How well do first-principles methods describe HgC4H10S2 (C2/c)?

### Volume
| source | value | notes |
|---|---|---|
| r²SCAN+D4 | 10.72 Å³/atom | calculated |
| r²SCAN+rVV10 | 10.45 Å³/atom | calculated |
| lab | 11.49 Å³/atom | 294 K, diffraction |